Simulation summary

## BaTlSiH [P3m1, No. 156]
PET-MAD-S 1.6 (machine-learned potential) results
mean atomic volume: 24.2 Å³/atom

## barium rhodium silver arsenide BaRhAgAs$_2$ [I-4m2, No. 119], (100) surface plane, d$_{slab}$ = 4.4 Å
DFT (PBE) results
surface energy σ: 0.48 J/m^2

## Na$_2$LiGa$_3$S$_3$Se$_3$ [P31m, No. 157]
DFT (PBE) results
electron effective mass: 0.45 m₀

## Na$_3$SbSeS$_3$ [R3m, No. 160], titanium dopant on an antimony site, 1 in every 4 substituted
r2SCAN+rVV10 results
remark: doubtful: it includes the strain energy of another functional's geometry
ΔE$_{sub}$: -2.27 eV

## Ta2Nb3N5 [Amm2], (010) surface, 14.8 Å film
DFT (PBE) results
electronic DOS in a window of about ±0.2 eV centered on the Fermi energy: 0.348 states/eV per atom

## lithium tantalum niobium oxide Li$_2$TaNbO$_6$ [R-3, No. 148]
MACE-MPA-0 (machine-learned potential) results
shear modulus (VRH average): 95.41 GPa
modulus of elasticity (Hill average): 233.7 GPa
single-crystal elastic constant C11: 266.2 GPa
single-crystal elastic constant C12: 56.10 GPa
single-crystal elastic constant C13: 94.56 GPa
single-crystal elastic constant C33: 250.2 GPa

## silver copper oxide AgCu$_3$O$_2$ [R-3m, No. 166]
DFT-LDA results
electron effective mass: 0.95 m₀

## rock-salt KCl [Fm-3m, No. 225]
SevenNet-0 (machine-learned potential) results
mean atomic volume: 32.3 Å³/atom
lab value: volume = 31.08 Å³/atom (298 K, diffraction)

## wurtzite InSb [P63mc], (10-10) surface, 11.9 Å film
WC results
CBM depth below vacuum: 3.82 eV
lab value: InSb (F-43m): electron affinity = 4.59 eV (300 K)

## ruthenium palladium nickel silicide RuPdNiSi$_6$ [I4mm, No. 107]
DFT (PBE) results
electronic DOS in a window of about ±0.2 eV centered on the Fermi energy: 0.270 states/eV per atom

## HfGeO$_4$ [Cmmm, No. 65], (100) surface plane, d$_{slab}$ = 9.8 Å
DFT (PBE) results
surface energy σ: 0.91 J/m^2

## yttrium tantalum oxide YTaO$_4$ [P2$_1$, No. 4]
rev-vdW-DF2 results
calculated widest band gap in the vicinity of the Fermi level: 3.142 eV
calculated electronic gap between occupied and empty levels: 3.142 eV
lab value: YTaO4 (phase not stated): optical gap = 5.0 eV (luminescence excitation spectrum)

## MgZn2O3 [P3m1], neutral O vacancy (site 6 of 6), 48-atom cell, from the pure elements
DFT (PBE) results
remark: doubtful
defect formation enthalpy ΔH$_f$: 4.26 eV

## Ge$_5$SiN$_8$ [F-43m, No. 216], gallium dopant on a germanium site (4-fold site), 1 in every 10 substituted
DFT (PBEsol) results
total spin magnetic moment of the cell: 0.929 Bohr magnetons
largest on-site spin moment: 0.086 Bohr magnetons

## magnesium mercury zinc telluride MgHgZnTe$_3$ [P3m1, No. 156]
PET-OMat-S (machine-learned potential) results
lowest optical phonon frequency at Γ (imaginary shown as negative): 25.45 cm⁻¹

## TiAl2 [I41/amd], (001) surface, 6.1 Å film
r2SCAN+rVV10 results
work function φ: 4.35 eV

## BaGa$_2$ intermetallic [P4/nmm, No. 129], zinc dopant on a gallium site (site 2 of 2), 1 in every 16 substituted
DFT (PBEsol) results
ΔE$_{sub}$: 0.55 eV

## SnSiO4 [P2], N substituting for O (site 5 of 6), 8.33% N
PBE+D3 results
total spin magnetic moment of the cell: 1 Bohr magnetons
largest on-site spin moment: 0.743 Bohr magnetons

## Al$_2$NP [R3m, No. 160], (11-20) surface plane, d$_{slab}$ = 3.4 Å
RPBE results
calculated E$_g$: 2.75 eV

## Mg2CdZn3Te6 [P3m1]
DFT (PBEsol) results
unit-cell edge length a: 4.417 Å
lattice parameter c: 21.82 Å

## magnesium zinc telluride MgZn$_3$Te$_4$ [P6$_3$mc, No. 186]
HSE06@PBE results
calculated E$_g$: 2.09 eV
lab value: MgZn3Te4 (alloy, F-43m): band gap = 2.4 eV (UV-vis-NIR transmittance)

## tungsten molybdenum selenide WMoSe$_4$ [C2/m, No. 12], nanosheet, layer count 2
DFT (r2SCAN) results
calculated E$_g$: 1.38 eV
lab value: Mo0.5W0.5Se2 (monolayer, P63/mmc): optical gap = 1.63 eV (monolayer, 12 K, photoluminescence)

## Cs$_2$Au$_2$I$_3$Br$_3$ [Fmm2, No. 42]
DFT (PBE) results
mean atomic volume: 41.1 Å³/atom

## Pb4SnSe5 [I4/mmm]
DFT (PBE) results
unit-cell edge length a: 4.372 Å
lattice parameter c: 30.92 Å
density ρ: 7.542 g/cm^3
mean NN distance: 3.068 Å
closest atom–atom distance: 3.034 Å